* scandium orthoniobate [No. 15]: DFT (PBEsol) formation energy -3.13 eV per atom
* AlSe [Fm-3m]: r2SCAN meta-GGA lattice constant a 5.446 Å, density 4.356 g/cm³, mean distance to the nearest neighbour 2.723 Å, mean distance from Al to its 6 nearest neighbours 2.723 Å
* Ba₂LaRuO₆ [P1̄]: DFT (PBEsol) (remark: not the ground state) volume 15.3 Å³ per atom [observed: volume 15.59 Å³/atom (diffraction)]
* Ga<sub>2</sub>AlBP<sub>4</sub> [No. 38]: HSE06 hybrid DFT computed smallest direct gap 1.742 eV
* BaAu<sub>2</sub>GeTe<sub>4</sub> [No. 23]: PET-MAD-S 1.6 (machine-learned potential) (remark: doubtful: it relaxed to a cell whose proportions differ from the given one's by over 8%) shear modulus (Hill average) 9.85 GPa, Young's modulus (Hill average) 26.54 GPa, Poisson's ratio (Hill average) 0.348, longitudinal speed of sound in a polycrystal 2.450 km/s, transverse speed of sound in a polycrystal 1.184 km/s, elastic Debye temperature 123.6 K
* CuIn<sub>3</sub>P<sub>2</sub>S<sub>2</sub> [No. 115]: DFT-LDA volume 22.7 Å³ per atom
* Sc4TiO8 [C2/m], -0.75% biaxial strain in the (010) plane: rigid-ion Morse (force field) (remark: doubtful: it relaxed to a cell whose proportions differ from the given one's by over 8%) energy relative to the unstrained cell 1.145 meV/atom, mean in-plane stress, positive in tension -1.828 GPa
* TaAgCu<sub>2</sub> [No. 225]: PET-MAD-S 1.6 (machine-learned potential) (remark: without LO-TO splitting) highest zone-center phonon frequency 213 cm⁻¹